DFT results

GaHf₅(010) surface (space group No. 65), 13.1 Å film by DFT (LDA) → workfunction 4.37 eV
Al₂Ga₅InAs₈ (space group No. 160), neutral vacancy on the arsenic sublattice (site 5 of 8), 48-atom cell by DFT-r2SCAN (remark: doubtful) → net magnetic moment of the simulation cell (spin only) 1 μB
CuLi₃Cl₄ (space group No. 160), neutral vacancy on the chlorine sublattice (site 3 of 4), 32-atom cell by DD-RSH-CAM → theoretical occupied-unoccupied gap 2.390 eV, net magnetic moment of the simulation cell (spin only) 1 μB, maximum atom-resolved spin moment 0.039 μB
InSbSe₃, lead substitutional on indium in a sheet, 14.3% Pb by DFT (LDA) (remark: doubtful) → workfunction 5.41 eV
ordered Rb₀.₂K₀.₈F (space group No. 12) by DFT-PBEsol → Debye temperature from elastic wave velocities 300.5 K
Au5Cu, (100) film, about 10 Å thick, with Pd for the outermost Au by DFT-HSE06 → theoretical E_g 0.00 eV
Sn₂HfSc₃C₂ (space group No. 156), neutral vacancy on the scandium sublattice (site 3 of 3), 32-atom cell by DFT-HSE06 → density of states within about 0.4 eV of the Fermi energy 0.285 states/eV per atom
Pb₇SnCu₄ (space group No. 215) by PBEsol+D3 (remark: doubtful: it includes the strain energy of another functional's geometry) → enthalpy of formation 0.18 eV atom⁻¹
Ga₃AlZn₂Se₈ (space group No. 166) by DFT-r2SCAN → enthalpy of formation -0.71 eV atom⁻¹
La2Rh3Ge (space group P63/mmc), Sb substituting for Ge, 1 in 6 by r²SCAN+D3(BJ)-ATM → density of states within about 0.4 eV of the Fermi energy 0.641 states/eV per atom
Sn2AsTe (space group R3m), (11-20) surface, 8.2 Å film by SCAN+rVV10 → workfunction 4.35 eV
Ag4Cu3 (space group R-3m), neutral N interstitial, 28-atom cell by DFT (LDA) → density of states within about 0.4 eV of the Fermi energy 0.298 states/eV per atom
In₂AuTi (space group No. 123), neutral vacancy on the titanium sublattice, 32-atom cell, from the pure elements by DFT-PBEsol → defect formation enthalpy ΔH_f 0.94 eV
In₈Te₃Se₄S (space group No. 156), neutral vacancy on the indium sublattice (site 4 of 8), 48-atom cell, from the pure elements by r²SCAN+D3(BJ) → defect formation enthalpy ΔH_f 3.15 eV
SmCd2, (10-10) film, about 9 Å thick, with In for the outermost Cd by DFT-PBEsol → total magnetic moment per atom 2.02 μB per atom
CoAgAl2 (space group P-3m1) by EAM (force field) (remark: doubtful: it relaxed to a cell whose proportions differ from the given one's by over 8%) → incompressibility 109 GPa
SrGaSiH (space group P3m1) by DFT-r2SCAN → lattice parameter a 4.166 Å, c 4.990 Å [experiment: a = 4.188, c = 5.003 Å (diffraction)]
2H-TaS₂ by HSE06+D3(BJ) → density of states within about 0.4 eV of the Fermi energy 0.525 states/eV per atom
ordered Ti₅Ge₁.₅Si₁.₅ (space group No. 189), neutral vacancy on the titanium sublattice (5-fold site), 32-atom cell by DFT-r2SCAN → density of states within about 0.4 eV of the Fermi energy 0.662 states/eV per atom
URuB4 (space group Cmmm) by PET-MAD-S 1.6 (machine-learned potential) → average volume per atom 9.9 A^3/atom
Sb₂OSSe (space group No. 12), neutral antisite selenium on the antimony sublattice (3-fold site), 30-atom cell by r²SCAN+D3(BJ) → mean outward NN displacement Δr around the defect -0.040 Å, maximum host-atom displacement 0.177 Å
Hf2AlN MAX phase (space group P63/mmc), neutral Al-on-Hf antisite, 32-atom cell, from the pure elements by PET-MAD-S 1.6 (machine-learned potential) → defect formation enthalpy ΔH_f 2.19 eV
PdNaKSe₂ (space group No. 36) by BEEF-vdW (remark: doubtful: it includes the strain energy of another functional's geometry) → enthalpy of formation -0.84 eV atom⁻¹
Al₃GaP₂As₂ (space group No. 38) by DFT-r2SCAN → lattice parameter a 3.939 Å, lattice constant b 7.872 Å, c 11.14 Å